Simulation summary

Crystal  Space group  System  Functional  Remark  Result  experimental value
CdCl₄Mn  C2/m  2D form, layer count 2  rev-vdW-DF2  -  ionization potential (IP) 6.54 eV  -
3C-CSi  F4̄3m  (110) surface, 12.4 Å film with H-terminated surfaces  DFT (LDA)  -  ionization potential (IP) 5.21 eV  -
ordered W₀.₅Mo₀.₅Si₂  C2/m  (100) surface, t_film = 3.9 Å  DFT-PBEsol  -  N(E) within ~0.2 eV of EF 1.130 states/eV per atom  -
NbS2  P63mc  sheet, 1 layer  DFT (LDA)  -  calculated VBM–CBM gap 0.00 eV  bulk NbS2 (2H, P63/mmc): band gap = 0 eV (a metal, no gap)
Ta2NbC3  Immm  (010) surface, 8.9 Å film  DFT-PBE  doubtful  N(E) within ~0.2 eV of EF 0.278 states/eV per atom  -
PbSi3CGe3  Cm  (010) surface, 7.7 Å film  DFT-PBEsol  -  avg. NN distance rNN 2.158 angstrom; height difference between the highest and lowest nuclei in the film 5.982 angstrom; closest atom–atom distance 1.820 angstrom  -
VTaO4  Cmmm  (100) surface, 9.8 Å film  DFT-PBEsol  -  E_surf 1.16 J m⁻²  -
GeO₄Ti  Cmmm  (010) surface, t_film = 6.5 Å  DFT-PBE  -  ionization potential (IP) 7.83 eV  -
Ta2WTiSi4  Pmm2  Mo substituting for Ta (next to 6 Si, 2 Ta and 4 W), 1 in 8  PET-OMat-S (machine-learned potential)  -  substitution energy 0.04 eV  -
WTi5C6  C2/m  (100) surface, 6.4 Å film  DFT (LDA)  doubtful  N(E) within ~0.2 eV of EF 0.342 states/eV per atom  -
B2 AlRu  Pm3̄m  (110) surface, t_film = 8.5 Å  DFT-PBE  -  work function Φ 4.68 eV  -
MoPb₂  P6₄22  (0001) surface, t_film = 7.6 Å  DFT-PBEsol  -  avg. NN distance rNN 2.763 angstrom; height difference between the highest and lowest nuclei in the film 5.740 angstrom; closest atom–atom distance 2.419 angstrom  -
Si₄TiW  F222  (110) surface, t_film = 8.1 Å  vdW-DF2  -  work function Φ 4.28 eV  -
MoS₂Se₂W  P6̄m2  Ta_W defect, on 1 of 4 sublattice sites  GFN1-xTB (tight binding)  -  calculated largest energy gap near the Fermi level 1.101 eV; calculated highest occupied to lowest unoccupied eigenvalue gap 0.000 eV  MoS2Se2W (alloy, P63/mmc): optical gap = 1.74 eV (nanostructure, UV-Vis absorbance)
Sn2SbS2I3  Cmc21  sheet, 1 layer  DFT (LDA)  -  ionization potential (IP) 5.45 eV  -
CdMgS₄Se₂Zn₄  C222  -  DFT-PBE  -  mean Cd–neighbor distance (4 nearest neighbors) 2.552 angstrom  -
GaMnNi₂  I4/mmm  (100) surface, t_film = 3.7 Å  DFT-PBEsol  -  avg. NN distance rNN 2.408 angstrom; height difference between the highest and lowest nuclei in the film 2.209 angstrom; closest atom–atom distance 2.405 angstrom  -
FeNiB  Ima2  (010) surface, 10.0 Å film  PET-OMat-S (machine-learned potential)  -  E_surf 2.85 J m⁻²  -
AlAs₃Ga₅P₃  Pm  Si_As defect (site 2 of 3), on 1 of 6 sublattice sites  DFT-r2SCAN  -  calculated largest energy gap near the Fermi level 1.253 eV; calculated highest occupied to lowest unoccupied eigenvalue gap 0.000 eV  -
Al₂InP₃  P3m1  (112̄0) surface, t_film = 6.0 Å  DFT-r2SCAN  -  electron affinity χ 4.84 eV  -
TaNi2  I4/mmm  (110) surface, 11.2 Å film  WC  -  N(E) within ~0.2 eV of EF 0.579 states/eV per atom  -
CoPd  R-3m  (10-10) surface, 3.9 Å film  MEAM (force field)  -  E_surf 1.90 J m⁻²  -
low cristobalite (O₂Si)  -  -  rigid-ion Morse (force field)  -  Voigt–Reuss–Hill shear modulus 38.96 GPa; modulus of elasticity (Hill average) 66.47 GPa; elastic stiffness constant C11 61.25 GPa; elastic stiffness constant C12 8.71 GPa; elastic stiffness constant C13 -4.91 GPa; elastic stiffness constant C33 40.70 GPa  shear modulus = 39.1 GPa (Hill average of Brillouin-scattering elastic constants), Young's modulus = 65 GPa (low cristobalite, 296 K), C11 = 59.4 GPa (single crystal, Brillouin scattering), C12 = 3.8 GPa (single crystal, Brillouin scattering), C13 = -4.4 GPa (single crystal, Brillouin scattering), C33 = 42.4 GPa (single crystal, Brillouin scattering)
beta-tin Si  -  neutral Cᵢ defect, simulation box of 32 atoms  DFT-r2SCAN  -  N(E) within ~0.4 eV of EF 0.343 states/eV per atom  -